Simulation summary

| Compound | Symmetry | Case | Method | Mean atomic volume [Å³/atom] | experimental value |
|---|---|---|---|---|---|
| cadmium(II) selenide | P42/mnm, tetragonal | - | GAM | 33.0 | CdSe (P63mc): volume = 28.05 Å³/atom (diffraction) |
| BaAg2Sn2 | I4/mmm | -0.75% biaxial strain in the (100) plane | optB88-vdW | 28.2 | unstrained BaAg2Sn2 (I4/mmm): volume = 26.26 Å³/atom (diffraction) |
| Fr2NaGaCl3F3 | Fmm2, orthorhombic | - | optB88-vdW | 24.0 | - |
| MoSiGe | P3212, trigonal | at 9 GPa | PET-OMat-S+D3(BJ) (machine-learned potential) | 13.4 | - |